First-principles data

Within DFT-r2SCAN, LiLaHfTiO6 [F-43m] (remark: doubtful) is found to have a reciprocal of the direction-averaged inverse hole effective mass of 1.413 m0. Within WC, ScInN2 [C2/c] is found to have a reciprocal of the direction-averaged inverse hole effective mass of 0.685 m0 and a total-energy difference E − E(ordered C2/m) of -2.493 meV atom⁻¹. ordered Sn0.5Ge0.5Se [P4mm, no. 99] was studied in r²SCAN+rVV10, where its average volume per atom equals 26.0 Å³ per atom. Within DFT-r2SCAN, ordered Sr0.5Ca0.5RuO3 [Imm2, no. 44] (uniaxial [100] strain of +1.5%, laterally clamped) is found to have a total magnetic moment per atom of 0.40 μ_B/atom. Within DFT (LDA), BGaNP [P3m1, no. 156] (under 2 GPa) is found to have a density of states N(E) averaged over approximately EF ± 0.2 eV of 0.164 states/eV per atom and a ⟨vF⟩ of 11.75 10⁵ m/s. ordered CrHf0.5Zr0.5N2 [Cmmm, no. 65] was studied in DFT (LDA), where its total magnetic moment per atom equals 0.71 μ_B/atom. CoMo2Ru [P4/mmm, no. 123] was studied in optB86b-vdW, where its average volume per atom equals 13.6 Å³ per atom. Within rVV10, S10Sn4Ta [P-3m1, no. 164] (uniaxially strained by -1.6% along [1-100]) is found to have an average Poisson strain of 0.457 %. In2GaP3 [P3m1] was studied in LAK, where its computed E_gap equals 1.45 eV. Within DFT-PBE, a 2D sheet of Sb2Te3 (in-plane εxx = εyy = -3%) is found to have a lowest zone-center optical phonon frequency (negative if imaginary) of 45.87 cm-1. Within DFT-PBE, N8Nb7Zr [C2/m, no. 12] (+2% isotropic strain within the (010) plane) is found to have a density of states N(E) averaged over approximately EF ± 0.4 eV of 0.393 states/eV per atom, a strain energy of 12.52 meV atom⁻¹ and an average in-plane stress (σxx + σyy)/2 (tensile > 0) of 8.980 GPa. MnS5Zn4 [P3m1, no. 156] (-0.8% isotropic strain within the (11-20) plane) was studied in DFT-PBE, where its out-of-plane strain ε⊥ for the (11-20) orientation equals 0.700 %. ordered Mg0.75Zn0.25O [C2/m, no. 12] was studied in vdW-DF-C09, where its reciprocal of the direction-averaged inverse hole effective mass equals 1.216 m0. Within DFT-r2SCAN, ordered In0.5Al0.5P0.5As0.5 [R3m, no. 160] (-1% isotropic strain within the (0001) plane) is found to have an average electron effective mass of 0.32 m0. CdI2-type IrTe2 was studied in DFT (LDA), where its average volume per atom equals 23.5 Å³ per atom. In experiments on IrTe2 (C2), the volume is 23.77 Å³/atom (100 K, diffraction). Within DFT-PBEsol, CsMn2P2 [I4/mmm, no. 139] is found to have a total magnetic moment per atom of 0.72 μ_B/atom.